Computed values

Within RPBE, the (11$\bar{2}$0) AlIn$_{2}$NP$_{2}$ surface [P3m1] (film thickness 3.8 Å) is found to have a VBM depth below vacuum of 5.5 eV.

the (111) Cu3Au-type Cu$_{3}$Pd surface (film thickness 10.6 Å) was studied in PBEsol, where its vacuum work function equals 5.0 eV.

Within LDA, Mn$_{4}$NbTi [P6$_{3}$mc] is found to have a D$_{calc}$ of 8.225 g/cm³, a mean nearest-neighbour distance of 2.439 angstrom, a cell parameter a of 4.672 angstrom, a lattice constant c of 7.702 angstrom and an average distance from Mn to its 6 nearest neighbors of 2.355 angstrom.

Measurements on PtCdF6 (R-3) find a = 5.116 Å (single crystal, X-ray diffraction). Within PBE, PtCdF$_{6}$ [R$\bar{3}$] is found to have a cell parameter a of 5.300 angstrom and a lattice constant c of 14.64 angstrom.

Within LDA, PbSnGeSi [Pmm2] is found to have an atomic volume of 28 Å³/atom.

A Nb-on-W substitution (Nb$_\text{W}$) in Mo$_{2}$W [I4/mmm] (site fraction 1/9) was studied in PBEsol, where its substitution energy equals -0.4 eV.

Within r2SCAN, a free-standing 2D crystal of rhombohedral BN (4-layer) (remark: doubtful) is found to have a VBM depth below vacuum of 6.1 eV.

NiRuGe$_{2}$ [P2$_{1}$] was studied in PBE (remark: doubtful: it includes the strain energy of another functional's geometry), where its formation energy equals -0.2 eV atom⁻¹.

Sc$_{2}$AgNaTe$_{4}$ [P4/mmm] was studied in r2SCAN, where its N(E) within ~0.4 eV of E$_{F}$ equals 0.262 states/eV per atom.

SnMg$_{2}$O$_{4}$ [Pbam] was studied in HSE03, where its theoretical band gap equals 4.1 eV.

Within MACE-MPA-0 (machine-learned potential), the (10$\bar{1}$0) alpha-Ta$_{2}$C surface (film thickness 8.0 Å) is found to have a surface energy γ of 3.2 J m-2.

Within PBE, a C-on-N substitution (C$_\text{N}$) in delta′-Ti$_{2}$N (site fraction 1/10) is found to have a N(E) within ~0.4 eV of E$_{F}$ of 0.507 states/eV per atom.

A (100) slab of NbSiAs (≈10 Å thick, As → Sn substitution at the outermost As sites) was studied in LDA, where its theoretical band gap equals 0.0 eV.

Within PBEsol, Zn$_{2}$CdMgO$_{4}$ [Pm] is found to have a theoretical max. energy gap near E$_{F}$ of 0.681 eV and a theoretical gap between the highest occupied and lowest unoccupied levels of 0.681 eV.

The (110) surface of Nb [Im-3m] (9.4 Å film) was studied in PBE, where its mean nearest-neighbour distance equals 2.770 angstrom, its vertical distance between the film's topmost and bottommost nuclei equals 6.802 angstrom and its smallest interatomic separation equals 2.770 angstrom.

A free-standing 2D crystal of V$_{2}$ClF$_{2}$Br$_{3}$ was studied in r2SCAN, where its mean nearest-neighbour distance equals 2.229 angstrom, its separation of the outermost nuclei along the surface normal equals 3.042 angstrom, its cell parameter a equals 6.000 angstrom, its unit-cell parameter b equals 10.61 angstrom, its average distance from Cl to its 2 nearest neighbors equals 2.432 angstrom and its average distance from F to its 2 nearest neighbors equals 1.971 angstrom.